WZ gallium(III) arsenide was studied in HSE, where its calculated lowest direct band-gap energy E$_{dir}$ equals 1.284 eV. As measured, GaAs (zincblende, F-43m) has a band gap of 1.42 eV (297 K, earlier measurement quoted from literature).